{"formula": "bcc Fe", "case": "+4.5% biaxial strain in the (111) plane, other dimensions held", "xc": "PBEsol", "net spin moment [μ_B/atom]": 2.27, "experiment": "unstrained Fe (bcc, Im-3m): saturation moment per atom = 2.2 μB"}
{"formula": "copper tungsten sulfide Cu2WS4", "case": "2D sheet, +4% uniaxial strain in its plane, at right angles to a shortest lattice vector, other dimensions held", "xc": "PBEsol", "E_vac − E_CBM [eV]": 4.22}
{"formula": "rock-salt CdTe", "sg": "Fm-3m", "xc": "CHGNet 0.3.0 (machine-learned potential)", "B_0 [GPa]": 48, "experiment": "bulk modulus = 68.7 GPa (6-coordinate, high-pressure phase)"}
{"formula": "B1 NaF", "case": "+4.5% shear strain between [001] and [110]", "xc": "GLLB-SC", "theoretical minimum direct band gap [eV]": 11.95, "experiment": "unstrained NaF (Fm-3m): band gap = 11.5 eV (approximate value)"}